First-principles data

Compound  Space group  System  Method  Remark  Result  measured
B2 CoGa  Pm-3m  -3.6% uniaxial strain along [110]  PBE  without LO-TO splitting  top optical phonon 241 cm⁻¹  -
Cu2ZnSnS4  I-42m  +1.6% uniaxial strain along [001]  PBEsol  -  energy relative to the unstrained cell 0.777 meV/atom; uniaxial stress, positive in tension 0.865 GPa  -
Co2CuAg  P3m1  -  RPBE  -  net moment 0.8 μB per atom  -
MoNbCo6  P4/mmm  -  PBEsol  -  density of states within about 0.2 eV of the Fermi level 0.930 states/eV per atom  -
Al2NP  R3m  +2% biaxial strain in the (0001) plane, other dimensions held  PBE+D3(BJ)  -  lowest optical phonon at the zone centre (negative if imaginary) 151.6 cm⁻¹  -
Nb2O5  Pmm2  +1.6% biaxial strain in the (010) plane  HSE06@PBE  -  calculated smallest direct gap 3.942 eV  unstrained Nb2O5 (orthorhombic T-phase, Pbam): band gap 3.42 eV (powder, UV-vis spectroscopy)
1T-titanium(IV) selenide  -  +3% biaxial strain in the (0001) plane  LDA  without LO-TO splitting  top optical phonon 294 cm⁻¹  -
Ag11CuSn4  Fmm2  -1.5% biaxial strain in the (010) plane  r²SCAN  -  volume 18 Å³ per atom  -
Pt6GeSi2  P31m  at 2 GPa  MS2  doubtful  volume 14 Å³ per atom  -
CdCo2O3  I-4m2  -  PBE  not the ground state  volume 13 Å³ per atom  -
AuNiPdIn  P3m1  -  PBEsol  -  energy of formation 0.1 eV per atom  -
TaNbC2  P-6  at 10 GPa  LDA (VWN)  -  density of states within about 0.4 eV of the Fermi level 0.530 states/eV per atom  -